Computed values

| crystal | symmetry | case | method | remark | result | experiment |
|---|---|---|---|---|---|---|
| CuAu-ordered AlGaAs₂ | #115 | +1% strain applied along the [001] axis | LDA | - | energy relative to the unstrained cell 0.523 meV/atom; uniaxial stress, positive in tension 0.796 GPa | - |
| Ta2AuAg | Pmmm | - | WC | - | calculated band gap 0.00 eV | - |
| Al₄Ni₃Pt | #146 | with the lattice vectors of PtNi₃Ga₄ | PBE | - | mean distance to the nearest neighbour 2.472 Å; mean distance from the Al site to its 13 nearest neighbours 2.733 Å | - |
| Ba2CdO3 | C2/c | on the lattice of Ba2ZnO3 | PBEsol | - | mean distance to the nearest neighbour 2.234 Å; mean distance from the Cd site to its 4 nearest neighbours 2.131 Å | - |
| AlSc₂YN₄ | #119 | - | PBE | - | electron effective mass 0.25 electron masses | - |
| Pb₂MgSr₂O₇ | #113 | - | SevenNet-0 (machine-learned potential) | - | volume 18.0 Å³ per atom | - |
| Al₂Ga₃P₅ | #160 | - | PBE | - | lattice constant a 3.894 Å; lattice constant c 47.68 Å; density 3.326 g/cm³; mean distance to the nearest neighbour 2.382 Å | - |
| Ag₄NbHfSc₂ | #25 | - | r2SCAN | - | volume 18.9 Å³ per atom | - |
| Pb₅STe₄ | #139 | - | LDA (VWN) | - | calculated smallest direct gap 0.414 eV | - |
| alpha-MgCl₂ | #166 | - | PBE | - | calculated band gap 5.59 eV | band gap = 9.2 eV |
| Ti₂ZrHfS₈ | #35 | - | revTPSS | - | calculated band gap 0.20 eV | - |
| CuCdO₂ | #160 | - | PBE | - | formation energy -0.62 eV per atom | - |
| CoFeF₄ | #65 | - | PBE | doubtful; without LO-TO splitting | highest zone-center phonon 436 cm⁻¹ | - |
| CaSrF₄ | #123 | - | PET-MAD-S 1.6 (machine-learned potential) | - | volume 14.8 Å³ per atom | - |
| Hf₂BiKO₆ | #38 | (100) in-plane biaxial strain of +1.5% | PBEsol | doubtful | electron effective mass 0.56 electron masses | - |
| 2H-WSe2 | P63/mmc | at 4 GPa | rev-vdW-DF2 | - | volume 19.2 Å³ per atom | WSe2 (P63/mmc) at ambient pressure: volume = 20.15 Å³/atom (diffraction) |